Computed values

Within HSE06@PBE, the (110) face of 3C-SiC (F-43m, cubic) (slab thickness 7.7 Å, H-passivated) is found to have a theoretical smallest direct gap of 3.158 eV. When bulk SiC (3C, F-43m) is measured, the smallest direct gap is 6.0 eV (298 K).
H2NiO2 (P-3m1) was studied in rev-vdW-DF2, where its largest spin moment on one atom equals 1.587 μB. Experiment gives it an ordered moment of 2 μB (beta, brucite type, powder, for Ni, neutron diffraction).
Within MACE-MPA-0 (machine-learned potential), W substituting for V in VMoN2 (P63/mmc) (1 in 8) is found to have a substitution energy of 1.21 eV.
ordered Ge<sub>0.9</sub>Si<sub>0.1</sub> (R3m, rhombohedral) was studied in PBEsol, where its theoretical gap between filled and empty levels equals 0.186 eV.